First-principles data

[r2SCAN+rVV10] ordered Cd₀.₇₅Zn₀.₂₅Se (space group P4̄3m), (110) facet: surface energy = 0.49 J/m2
[DFT (r2SCAN)] CuRh₂Zr (space group Fm3̄m): density = 9.97 g/cm³, energy above competing phases = 75 meV/atom, cohesive energy = 5.69 eV/atom, states at Fermi level = 0.79 per eV per atom
[DFT (r2SCAN)] AgSr (space group Pnma): calculated band gap = 0.00 eV
[r2SCAN+rVV10] ZrSiTe (zirconium silicon telluride) (space group P4/nmm): bulk modulus = 52 GPa [lab value: bulk modulus = 40.9 GPa (single crystal, high-pressure single-crystal X-ray diffraction)]
[HSE06, intrinsic part, bands filled at 300 K] Hf₃AsN (space group Cmcm): spin Hall conductivity in HSE06 = -646 ħ/e S/cm, spin Hall conductivity in HSE06 with the spin along its own flow = 129 ħ/e S/cm
[DFT (r2SCAN)] Ca3PdSi3 (space group C2/m), (001) surface: surface energy = 0.78 J/m2
[r2SCAN, from the Fermi surface] Hf3Si2 (space group P4/mbm): mean plasma frequency = 3.55 eV
[DFT-PBEsol] Ti4ZnBi2 (space group I4/mcm): density = 8.38 g/cm³, energy above competing phases = 44 meV/atom, states at Fermi level = 1.35 per eV per atom
[DFT (r2SCAN)] Ti4N (space group C2/m), (111) surface: surface energy = 2.15 J/m2
[DFT (r2SCAN)] InBiBa₂S₅ (space group Cmc2₁), (112) facet: surface energy = 0.56 J/m2
[DFT (r2SCAN)] AlCo₆Mn₅ (space group Cmmm), (001) facet: surface energy = 2.30 J/m2
[DFT (r2SCAN)] Ca₅Ge₂Sb (space group I4/mcm): density = 3.45 g/cm³
[DFT (r2SCAN)] L10 platinum manganese, (102) facet: work function = 4.11 eV
[r2SCAN+rVV10] HfZn3 (space group Cmcm), no spin: volume = 15.5 Å³/atom
[DFT (r2SCAN)] ZnMg₂P₂ (space group P3m1): volume = 18.3 Å³/atom
[DFT (r2SCAN)] Cu₄Pd₈Sr (space group I4/mmm), (310) facet: surface energy = 1.51 J/m2
[DFT (r2SCAN)] IrBa₂O₅ (space group Pnma): shear modulus = 48 GPa, Young's modulus = 123 GPa
[r2SCAN+rVV10] Zn2VN3 (space group Cmc21), (100) surface: surface energy = 1.37 J/m2
[DFT (r2SCAN)] La₂SbS₅ (space group Pbam): magnetic moment = 0.00 μB/atom
[strained cells' stresses (r2SCAN)] CdCa₃O₄ (space group Pmmn): longitudinal modulus, as AMSET was given it = 142 GPa
[DFT (r2SCAN)] chalcopyrite silver gallium sulfide, (211) facet: surface energy = 0.55 J/m2
[HSE06, on the structure from r2SCAN+U, of the electrons alone, at long wavelengths] MnNiP₂O₇ (space group C2): birefringence = 0.022, refractive index = 1.736
[DFT (r2SCAN)] Pd₅Se₂ (space group C2/c): density = 9.97 g/cm³, energy above competing phases = 38 meV/atom, cohesive energy = 3.85 eV/atom, states at Fermi level = 0.52 per eV per atom
[r2SCAN+U] Nb₂PdO₆ (space group C2/c), (100) facet (remark: perhaps lowered by a distortion): surface energy = 0.63 J/m2